DFT results

Compound, Symmetry, Theory, Result, expt.
SrNaP, P4/nmm, r2SCAN+rVV10, volumetric mass density 3.10 g cm⁻³; E_coh per atom 3.18 eV per atom, -
Cs2HgCl4, P21/c, r2SCAN, volume 36.4 Å³ per atom, volume 34.84 Å³/atom (diffraction)
LiTi2O3(OH)3, Cm, r2SCAN, magnetic moment per atom 0.00 μB per atom, -
lithium tetraiodoaluminate (LiAlI4), Pc, r2SCAN+rVV10, static relative permittivity 4.7, -